With LDA, we obtain for Cu1 Ni1 Sc1 [Cmcm, No. 63] a density of states within about 0.2 eV of the Fermi level of 0.717 states/eV per atom.
Calculations on SrNi2Si [Pmmn] with HSE06 yield a density of states within about 0.2 eV of the Fermi level of 0.256 states/eV per atom.
Calculations on L12 ZrAl3 [Pm-3m, No. 221] (pressure: 6 GPa) with HISS yield a density of states within about 0.2 eV of the Fermi level of 0.422 states/eV per atom and a mean Fermi velocity of 7.676 10⁵ m/s.
Calculations on Au5 Mn1 [P-62m, No. 189] (+4.5% shear, axes [0001] and [1-100]) with r²SCAN+rVV10 yield a density of states within about 0.2 eV of the Fermi level of 0.334 states/eV per atom, a spin polarisation near the Fermi level of -19.87 %, a largest spin moment on one atom of 4.398 μB, an energy relative to the unstrained cell of 2.995 meV/atom and a shear stress of 1.297 GPa.
With HSE06, we obtain for Ba1 La2 Mg3 [P4/mmm, No. 123] (-1.5% uniaxial deformation along [110]) a density of states within about 0.2 eV of the Fermi level of 0.825 states/eV per atom, an energy relative to the unstrained cell of 1.285 meV/atom and a uniaxial stress, positive in tension of -0.686 GPa.
Calculations on Al1 As1 N3 Sb3 [Pm, No. 6] with HSE06 yield a density of states within about 0.2 eV of the Fermi level of 0.174 states/eV per atom.
With PBEsol, we obtain for beta-ErH2 [Fm-3m, No. 225] a density of states within about 0.2 eV of the Fermi level of 2.343 states/eV per atom, a mean Fermi velocity of 0.516 10⁵ m/s, a spin polarisation near the Fermi level of -90.17 % and a largest spin moment on one atom of 2.499 μB. Measurements on it find an ordered moment of 2.75 μB (powder, for Er, 166Er Mössbauer hyperfine field).
With r2SCAN, we obtain for Ge2 Ta1 Zn1 [P4/mmm, No. 123] a density of states within about 0.2 eV of the Fermi level of 0.420 states/eV per atom, a mean Fermi velocity of 8.191 10⁵ m/s, a Drude plasma energy (mean over directions) of 7.650 eV, a Drude plasma energy (in the basal plane) of 7.963 eV, a Drude plasma energy (along c) of 6.982 eV and a resistivity times mean free path, ρλ (mean over directions) of 8.218 10⁻¹⁶ Ω m².
Calculations on BaAg2VS4 [I222] with AM05 yield a density of states within about 0.2 eV of the Fermi level of 0.464 states/eV per atom, a spin polarisation near the Fermi level of 98.86 % and a largest spin moment on one atom of 0.983 μB.
Calculations on MoP2 [Cmc21] (-1.5% uniaxial strain along [100]) with PBEsol yield a density of states within about 0.2 eV of the Fermi level of 0.159 states/eV per atom, an energy relative to the unstrained cell of 2.873 meV/atom and a uniaxial stress, positive in tension of -4.333 GPa.
With r2SCAN, we obtain for C1 Ge3 Pb1 Si3 [Pmm2, No. 25] a density of states within about 0.2 eV of the Fermi level of 0.010 states/eV per atom.
With r2SCAN, we obtain for Cu1 Fe1 P1 [P4/nmm, No. 129] a density of states within about 0.2 eV of the Fermi level of 0.448 states/eV per atom.
With LDA+SOC, we obtain for RuPdSi [F-43m] a density of states within about 0.2 eV of the Fermi level of 0.680 states/eV per atom.
Calculations on Al4 Ir1 Pd3 [P4/mmm, No. 123] with BLYP yield a density of states within about 0.2 eV of the Fermi level of 0.269 states/eV per atom.
With SCAN+rVV10, we obtain for YTi2N3 [P-3m1] (on the lattice of YZr2N3) a density of states within about 0.2 eV of the Fermi level of 0.399 states/eV per atom.
With PBEsol, we obtain for Fe1 Ga5 Hf1 [P4/mmm, No. 123] (-2.4% uniaxial deformation along [100]) a density of states within about 0.2 eV of the Fermi level of 0.352 states/eV per atom, an energy relative to the unstrained cell of 5.517 meV/atom and a uniaxial stress, positive in tension of -4.743 GPa.
With HSE06, we obtain for BaMgGe [P4/nmm] a density of states within about 0.2 eV of the Fermi level of 0.074 states/eV per atom.
Calculations on Cd5 Co1 La1 [P4/mmm, No. 123] (at the lattice parameters of LaCoIn5) with PBEsol yield a density of states within about 0.2 eV of the Fermi level of 1.014 states/eV per atom, a spin polarisation near the Fermi level of -19.12 % and a largest spin moment on one atom of 1.126 μB.
Calculations on WMoSi2C4 [P3m1] (+2% uniaxial strain along [0001], other dimensions held) with HISS yield a density of states within about 0.2 eV of the Fermi level of 0.228 states/eV per atom, an energy relative to the unstrained cell of 7.783 meV/atom and a uniaxial stress, positive in tension of 10.98 GPa.
With r2SCAN, we obtain for Ge2 Ta1 Ti2 V1 [P-4m2, No. 115] a density of states within about 0.2 eV of the Fermi level of 0.547 states/eV per atom.
With PBEsol, we obtain for Ru3 V1 [Pm-3m, No. 221] a density of states within about 0.2 eV of the Fermi level of 1.143 states/eV per atom, a mean Fermi velocity of 4.360 10⁵ m/s, a shear modulus (Hill average) of 158.5 GPa, a Young's modulus (Hill average) of 405.4 GPa, an elastic constant C11 of 454.2 GPa and an elastic constant C12 of 231.6 GPa.
With HSE06, we obtain for Si2 Ti1 Zr2 [P4/mbm, No. 127] (at the lattice parameters of TiTa2Si2) a density of states within about 0.2 eV of the Fermi level of 0.662 states/eV per atom.
Calculations on ordered Zr1.5Ti1.5C2 [C2, No. 5] with r²SCAN+D3(BJ)-ATM yield a density of states within about 0.2 eV of the Fermi level of 0.587 states/eV per atom.
Calculations on B19 WIr [Pmma, No. 51] ((100)-plane biaxial strain: +1.5%, cell clamped out of plane) with MS1 yield a density of states within about 0.2 eV of the Fermi level of 0.608 states/eV per atom, a mean Fermi velocity of 5.713 10⁵ m/s, an energy relative to the unstrained cell of 17.05 meV/atom and a mean in-plane stress, positive in tension of 12.19 GPa.